Calculated properties

Al₂Ru in No. 47 by HSE12s => calculated bandgap 0.0 eV [lab value: Al2Ru (Fddd): band gap = 0.3 eV (polycrystal, 95% dense, Arrhenius fit of resistivity above 500 K)]
GeS2 in P42/nmc by HSE06+D3(BJ) => calculated bandgap 2.4 eV [lab value: GeS2 (phase not stated): band gap = 3.4 eV]
BaGa₂As₂ in No. 166 by MS0 => calculated bandgap 0.0 eV
wurtzite ZnS in P63mc, +1% biaxial strain in the (10-10) plane by v2-sregTM => calculated bandgap 2.3 eV [lab value: unstrained ZnS (2H, P63mc): band gap = 3.91 eV (2 K, gap at Gamma)]
orthorhombic CuGeO₃ by HSE06 (remark: not the ground state) => calculated bandgap 3.3 eV [lab value: band gap = 3.5 eV (orthorhombic chain germanate, optical absorption)]
Tl₃VSe₄ in No. 217, +1.5% isotropic strain within the (111) plane by HISS => calculated bandgap 2.6 eV
B₅P₂AsSb₂ in No. 160 by r2SCANh => calculated bandgap 1.0 eV
Ca₂In₂O₅ in No. 121 by GW (G₀W₀@r2SCAN) => calculated bandgap 2.8 eV
Lu₂SnSe in No. 166 by LDA (VWN) => calculated bandgap 0.0 eV
Zn₂GeSiN₄ in No. 6 by PBEsol => calculated bandgap 0.6 eV
Ag₂AsGaO₄ in No. 164 by HSE06 => calculated bandgap 1.3 eV
Ca₂Pb₃O₈ in No. 12, at 5 gigapascals by HISS (remark: doubtful: the k-points may have missed a band edge, or a crossing of bands) => calculated bandgap 3.4 eV
In₅GaAs₆ in No. 157, with the lattice vectors of In₅GaP₆ by r2SCANh => calculated bandgap 1.2 eV
FeSeS in No. 31, strained +2.25% in shear between [010] and [001] by revTPSS => calculated bandgap 0.7 eV
CuNb₂S₅O in No. 1, +4.5% axial strain along [010] at fixed cross-section by HSE06 => calculated bandgap 0.0 eV
YRu₆P₄ in No. 187 by HSE06 => calculated bandgap 0.0 eV
MoV₂N in No. 12 by HSE06 => calculated bandgap 0.0 eV
W2Mo in Cmmm by AM05 => calculated bandgap 0.0 eV
HfSn3SSe7 in P3m1, +1.2% biaxial strain in the (0001) plane by HSE06+D3(BJ) => calculated bandgap 1.0 eV
MgSe in No. 160, +1.6% axial strain along [1-100] at fixed cross-section by HSE06 => calculated bandgap 3.5 eV [lab value: unstrained MgSe (zinc blende, F-43m): band gap = 4.05 eV (300 K)]
SnGe8C3 in Pmm2 by r2SCAN => calculated bandgap 0.0 eV
W2MoC2Si in Cm by rev-vdW-DF2 => calculated bandgap 0.0 eV
Ca₂V₂O₇ in No. 2, uniaxial [010] strain of +3% by LDA => calculated bandgap 2.8 eV [lab value: unstrained Ca2V2O7 (P-1): band gap = 2.67 eV (powder, UV-visible absorption edge)]
Ga₃AlP₂Bi₂ in No. 38 by LDA => calculated bandgap 0.0 eV